EuAuIn₄ in Cmcm by PBE+U → mean atomic volume 26.2 Å³/atom; vs experiment: volume 24.70 Å³/atom (296 K, diffraction)
Cs₂PtAuF₆ in Fm3̄m by CHGNet 0.3.0 (machine-learned potential) → bulk modulus K 41 GPa
Pd₅PbSn in R3m by PBEsol → near-Fermi-level density of states (DOS, window half-width ≈ 0.2 eV) 0.560 states/eV per atom
SnS₂ in Fd3̄m by LDA → mean atomic volume 22.9 Å³/atom
alpha-Ga₄GeO₈, biaxially strained by +1% in the (010) plane by PBEsol → first-shell Ga bond distance (max.) 2.110 Å, relative change in the (010) interplanar spacing -0.635 %
Ge3Sc2Se3Te3 in C2/m by PBE → average distance from the Sc site to its 6 nearest neighbors 2.868 Å
wurtzite ZnS in P6₃mc, biaxially strained by +0.75% in the (101̄0) plane by PBEsol+D3 → mean atomic volume 18.9 Å³/atom; vs experiment: unstrained ZnS (P63mc): volume 19.81 Å³/atom (diffraction)
SbB₃N₄ in P6̄m2, with the lattice vectors of AlB₃N₄ by GFN1-xTB (tight binding) (remark: doubtful: it relaxed to a cell whose proportions differ from the given one's by over 8%) → near-Fermi-level density of states (DOS, window half-width ≈ 0.2 eV) 0.133 states/eV per atom